DFT results

Compound  Space group  Case  Theory  Remark  Ionization energy [eV]  lab value
monoclinic indium monoselenide  -  sheet, 2 ML  r2SCAN+D3(BJ)  -  5.65  -
HfO2  -  (001) film, about 10 Å thick  LDA  -  7.63  -
Hf2S3Se  Cm, monoclinic  sheet, 2 ML  PBEsol+D3(BJ)  -  5.80  -
In2GaAlN4(010) slab  Cm, monoclinic  film thickness 6.7 Å  PBE  -  5.46  -
Ge2SSe  P2_1/m, monoclinic  sheet, 4 ML  revPBE  -  4.57  Ge2SSe (alloy, Pnma): ionisation energy = 5.6 eV (XPS)
anhydrite (calcium sulphate)  -  (100) slab, film thickness 7.0 Å  PBE0@PBE  -  9.17  -
diamond-cubic germanium(001) slab  -  H-terminated 5.7 Å slab  LDA  -  4.90  -
CsTlClI  P4mm  (110) surface, 3.5 Å film  PBE  -  4.94  -
MgHg3ZnTe5(100) slab  Imm2, orthorhombic  film thickness 6.8 Å  optB88-vdW  -  5.14  -
MgS (magnesium sulphide)  -  (001) film, around 10 angstroms thick, outermost magnesium swapped out for calcium  PBE+D3(BJ)  -  4.66  -
InTe (indium monotelluride)  P6_3/mmc, hexagonal  sheet, 2 ML  r2SCAN+rVV10  -  5.33  -
W3S5Se  Cm, monoclinic  sheet, 2 ML  HSE06  doubtful  5.35  -
Bi3SbS2TeSe3  Cm, monoclinic  sheet, 1 ML  rev-vdW-DF2  doubtful  6.16  -
Cd2ZnS2Se  Imm2  (010) surface, 6.1 Å film  PBEsol  -  5.52  -
CdS (cadmium(II) sulfide)  P6_3/mmc, hexagonal  (11-20) slab, film thickness 3.8 Å  vdW-DF-cx  -  6.42  CdS (phase not stated): ionisation energy = 7.26 eV (photothreshold)
NaCl-type lanthanum arsenide(001) slab  -  film thickness 15.5 Å  r2SCAN  -  3.82  -